DFT results

Ba$_{2}$Au$_{3}$Ge (Pmm2)
functional: HSE06
bulk modulus: 45 GPa

SrPdP (P2$_{1}$3)
functional: PBEsol
bulk modulus: 82 GPa

Ti$_{4}$GaAlN$_{2}$ (P$\bar{6}$m2)
functional: PET-OMAD-S (machine-learned potential)
bulk modulus: 147 GPa

KTaO3 (Pm-3m)
functional: HSE06
bulk modulus: 214 GPa
experiment: bulk modulus 235 GPa (cubic perovskite, adiabatic)

FePtNi4 (P2/m)
functional: PBEsol
bulk modulus: 228 GPa

Nb$_{3}$Hg$_{2}$ (I4/mmm)
functional: r2SCAN
bulk modulus: 125 GPa

Sc$_{2}$Zr$_{3}$Zn$_{2}$ (R3m)
functional: PBEsol
bulk modulus: 88 GPa

Hf$_{2}$TiAl$_{3}$ (P6$_{3}$/mmc)
functional: MACE-MPA-0 (machine-learned potential)
bulk modulus: 132 GPa

L12 Fe$_{3}$Al
functional: SevenNet-l3i5 (machine-learned potential)
bulk modulus: 189 GPa
experiment: Fe3Al (Fm-3m): bulk modulus 147 GPa (sound velocities)

YTaN2O (Ima2)
functional: MACE-MPA-0+D3(BJ) (machine-learned potential)
bulk modulus: 229 GPa

TiRuIrSn (Imm2)
functional: PBEsol
bulk modulus: 231 GPa

V$_{3}$PO$_{7}$ (R3m)
functional: SevenNet-l3i5 (machine-learned potential)
bulk modulus: 131 GPa

Mg3PtAl3Ge2 (P-62m)
functional: PET-OMAD-S (machine-learned potential)
bulk modulus: 82 GPa

Ta3Nb4CN6 (I4mm)
functional: MACE-MPA-0 (machine-learned potential)
bulk modulus: 306 GPa

In$_{2}$Ga$_{3}$As$_{3}$Sb$_{2}$ (Cm)
functional: PET-OMat-S (machine-learned potential)
bulk modulus: 48 GPa

LiFeSnPbO$_{6}$ (R3)
functional: SevenNet-0 (machine-learned potential)
bulk modulus: 93 GPa

Nb$_{3}$MoCo$_{8}$ (P3m1)
functional: PBEsol
bulk modulus: 254 GPa

Y$_{4}$PtZn$_{2}$Al (R$\bar{3}$m)
functional: PBEsol
bulk modulus: 79 GPa

Nb$_{6}$Mo$_{5}$Co (Immm)
functional: PBEsol
bulk modulus: 228 GPa

Mg$_{2}$Cd$_{4}$S$_{4}$TeSe (Cm)
functional: PBEsol
bulk modulus: 54 GPa

Mg$_{3}$ZnSi$_{4}$N$_{8}$ (P1)
functional: SevenNet-0 (machine-learned potential)
bulk modulus: 179 GPa

FePd2Pt2 (Cm)
functional: PBEsol
bulk modulus: 226 GPa

Al$_{2}$MoW$_{4}$ (R$\bar{3}$m)
functional: PET-OMat-S (machine-learned potential)
bulk modulus: 212 GPa

ZrNbIr10 (C2/m)
functional: MACE-MPA-0 (machine-learned potential)
bulk modulus: 331 GPa

BaCuBi (P-6m2)
functional: PBEsol
bulk modulus: 44 GPa

SrRhCoSi$_{2}$ (I$\bar{4}$m2)
functional: PET-OMat-S (machine-learned potential)
bulk modulus: 76 GPa

SrIrZnSn (R3m)
functional: MACE-MPA-0 (machine-learned potential)
bulk modulus: 57 GPa

RaCoN$_{3}$ (C2/m)
functional: PBEsol
bulk modulus: 43 GPa

Y$_{4}$Si$_{3}$GeO$_{14}$ (P2$_{1}$)
functional: r2SCAN
bulk modulus: 155 GPa

Sr$_{4}$Ni$_{4}$Sn$_{2}$Si$_{3}$Ge$_{3}$ (Cm)
functional: SevenNet-0 (machine-learned potential)
bulk modulus: 69 GPa

ZnIn$_{2}$SeS$_{3}$ (Cm)
functional: PET-OMat-S (machine-learned potential)
bulk modulus: 38 GPa

SrGeSe$_{3}$ (C2/m)
functional: PET-MAD-S 1.6 (machine-learned potential)
bulk modulus: 31 GPa